DFT results

## Sb2SiO5 (No. 36)
r²SCAN results
average volume per atom: 14 Å³/atom

## Ti2Ru4SnGe (I41/amd)
r²SCAN results
average volume per atom: 15 Å³/atom

## Ga2OSe2 (R-3m)
rev-vdW-DF2 results
average volume per atom: 23 Å³/atom

## Hg6Al(BF4)As2Te2F4 (P3m1)
r2SCAN+rVV10 results
average volume per atom: 22 Å³/atom

## MgNi8Pt19Ag8 (P-3m1)
r²SCAN results
average volume per atom: 15 Å³/atom

## AuHf3N2 (P63/mmc)
r²SCAN results
average volume per atom: 14 Å³/atom

## Mg6NiFeO8 (I4/mmm)
r2SCANh results
average volume per atom: 9 Å³/atom

## TaCoB2 (Pnma)
r²SCAN results
average volume per atom: 9 Å³/atom

## PbHg10TcSe4S8 (No. 1)
r2SCAN+rVV10 results
average volume per atom: 27 Å³/atom

## HgNb2Mo6P4Se8 (No. 187), no spin
r2SCAN+rVV10 results
average volume per atom: 22 Å³/atom

## ZnTi3N4 (No. 160)
r²SCAN results
average volume per atom: 10 Å³/atom

## Ga3RhO6 (P21/m)
r²SCAN results
average volume per atom: 11 Å³/atom

## Mg3CoO4 (No. 217)
r2SCAN+U results
average volume per atom: 9 Å³/atom

## KBaHfWO6 (F-43m)
r²SCAN results
average volume per atom: 13 Å³/atom

## CaInI3 (Pnma)
HSE06 results
average volume per atom: 41 Å³/atom

## Ga2MoO6 (No. 136)
r²SCAN results
average volume per atom: 10 Å³/atom

## BaIr2B2 (No. 139)
r2SCAN+rVV10 results
average volume per atom: 18 Å³/atom

## TiAl3-type TaGa3
r²SCAN results
average volume per atom: 16 Å³/atom
experimental value: volume 16.05 Å³/atom (diffraction)

## PrAg16Ga8Al7Se32 (P1)
HSEsol results
average volume per atom: 24 Å³/atom

## CaMg2Se3 (No. 164)
r2SCAN+rVV10 results
average volume per atom: 22 Å³/atom

## NaAcTe2 (No. 166)
r2SCAN+rVV10 results
average volume per atom: 36 Å³/atom

## CoNi12Ga2Sb (No. 123)
r²SCAN results
average volume per atom: 11 Å³/atom

## SrGa2SiO6 (No. 14)
r²SCAN results
average volume per atom: 12 Å³/atom

## C15 CaNi2 (No. 227)
r²SCAN results
average volume per atom: 15 Å³/atom

## ZrOsTe (No. 216)
r²SCAN results
average volume per atom: 21 Å³/atom

## Nb7Pd4Pt12Au4 (No. 12)
r²SCAN results
average volume per atom: 16 Å³/atom

## LiAlNb2Se4Cl3 (No. 146)
optB86b-vdW results
average volume per atom: 25 Å³/atom

## Al4AsP3 (P63mc)
r2SCAN+rVV10 results
average volume per atom: 21 Å³/atom

## Ta2W7 (No. 2)
r²SCAN results
average volume per atom: 16 Å³/atom

## FeCo3Pt2 (No. 123)
r²SCAN results
average volume per atom: 13 Å³/atom

## perovskite sodium magnesium hydride
r²SCAN results
average volume per atom: 11 Å³/atom
experimental value: volume 11.39 Å³/atom (diffraction)

## Mo3ZnSi5 (No. 178)
r²SCAN results
average volume per atom: 14 Å³/atom